Simulation summary

[r²SCAN] monoclinic lithium iron oxide (Li2FeO2) (C2/m), (11-1)-oriented surface: γ_surf = 0.57 J m⁻²
[r²SCAN+rVV10] Cs2In6Ge3Te14 (P-3m1): compression modulus = 19 GPa
[an estimate of Ce³⁺'s light (r²SCAN+U ΔSCF and a learned potential's force constants)] tetragonal rubidium calcium hydride (Rb2CaH4) (I4/mmm): estimated ΔE_Stokes(Ce³⁺) = 0.30 eV, estimated PL linewidth of each Ce(III) doublet component at T = 300 K = 332 meV
[r²SCAN] Mn4FeCo3 (Immm), (017) surface: γ_surf = 2.40 J m⁻²
[r²SCAN] tetragonal intermetallic TaCo4Al3 (I4/mmm): formation energy per atom = -0.49 eV atom⁻¹
[r²SCAN+rVV10] rhombohedral nickel scandium iodide (NiSc7I12) (R-3): density = 4.92 g/cm^3, formation energy ΔE_cp relative to the most competing phases = -9 meV atom⁻¹, cohesive energy per atom = 3.86 eV atom⁻¹
[HSE] orthorhombic Cm3TaO7 (Pnma): calculated band gap = 4.23 eV
[HSE] monoclinic germanium(IV) oxide: calculated band gap = 4.15 eV; vs measured: GeO2 (rutile, P42/mnm): band gap = 4.68 eV
[r²SCAN] hexagonal niobium tin carbide (Nb16Sn5C12) (P-6m2): magnetic moment per atom = 0.00 Bohr magnetons per atom
[derived from HSE06, and from the study of doping limits (r²SCAN, against HSE06's band edges)] monoclinic Cu2In2Se3S (C2): energy difference between the n-type and p-type doping limits = 1.26 eV
[HSE] cubic potassium sodium lithium silicide (K6NaLiSi8) (P213): magnetic moment per atom = 0.00 Bohr magnetons per atom
[r²SCAN+rVV10] monoclinic Sn4Se3S (Pm): formation energy per atom = -0.49 eV atom⁻¹
[r²SCAN] orthorhombic CsZnAmSe2S (Cmcm): volume per atom = 30.1 Å³/atom
[r²SCAN] triclinic sodium manganese tungsten oxide (NaMnW2O8) (P-1): maximum on-site magnetic moment = 3.21 Bohr magnetons, saturation magnetic polarisation J_s = 0.00 T, min(E_non-FM) − E_FM = -13 meV per magnetic atom
[r²SCAN] monoclinic intermetallic Fe2Pt3Al (P2/m): magnetic moment per atom = 0.00 Bohr magnetons per atom
[r²SCAN] trigonal Mg3AsP (P3m1): magnetic moment per atom = 0.00 Bohr magnetons per atom